DFT results

dialuminum tritelluride [Imm2] by DFT-LDA → volume 30.2 Å³ per atom
ZnSnO3 [R32] by rigid-ion Morse (force field) → volume 11.1 Å³ per atom
wolframite-type GaTaO4 [P2/c], -0.5% uniaxial strain along [100] by r²SCAN → volume 10.6 Å³ per atom
Au2GeSe3 [Cc] by GGA-PBEsol → volume 23.6 Å³ per atom
AlGa3PSb3 [Amm2] by HISS → volume 26.3 Å³ per atom
YRh3Ga2 [P6/mmm] by r²SCAN+SOC → volume 16.8 Å³ per atom
Pd2Co3 intermetallic [I4/mmm] by GGA-PBEsol → volume 12.2 Å³ per atom
InAl3As4 (indium aluminum arsenide) [I-42m] by PET-OMat-S (machine-learned potential) → volume 24.9 Å³ per atom
D03-ordered triiron aluminide, under biaxial strain of +1% in the (001) plane by SevenNet-0 (machine-learned potential) → volume 11.9 Å³ per atom
Hf2Nb2N3 [I4/mmm] by GGA-PBEsol → volume 12.3 Å³ per atom
CsO4Br [F-43m] by r²SCAN → volume 22.4 Å³ per atom [measured: CsO4Br (I41/amd): volume 20.42 Å³/atom (diffraction)]
BaAsF [Cmcm], +2% biaxial strain in the (001) plane by r²SCAN+SOC → volume 24.8 Å³ per atom
ZnAu2SiS4 [Pmn2_1] by r²SCAN+rVV10 → volume 20.4 Å³ per atom
WMoBaK2O8 [R3m] by HSE → volume 17.7 Å³ per atom
Sr2ScAgO4 (strontium scandium silver oxide) [P4/mmm] by GGA-PBEsol → volume 16.5 Å³ per atom
Pd2Cu3In3 [P-62m] by SOGGA11 → volume 17.7 Å³ per atom
YZn2Al3 intermetallic [P6/mmm] by DFT-LDA → volume 17.1 Å³ per atom
BaZnO2 [P3121] by SevenNet-l3i5 (machine-learned potential) → volume 17.6 Å³ per atom [measured: volume 17.00 Å³/atom (diffraction)]
TlCl2Br [Cm] by r²SCAN+rVV10 → volume 29.4 Å³ per atom
InGaAl2P4 (indium gallium aluminum phosphide) [I-4] by PET-MAD-S 1.6 (machine-learned potential) → volume 21.6 Å³ per atom
Y2ZrN3 [P-3m1], at 16 GPa by DFT-LDA → volume 12.2 Å³ per atom
Ca2LaTaO6 [R-3] by GGA-PBEsol → volume 14.2 Å³ per atom
Al3GaAs3Sb [Cm], under biaxial strain of -1% in the (100) plane by HSE → volume 24.0 Å³ per atom
CsRb2InCl4 (cesium rubidium indium chloride) [P2/m] by DFT-LDA → volume 32.6 Å³ per atom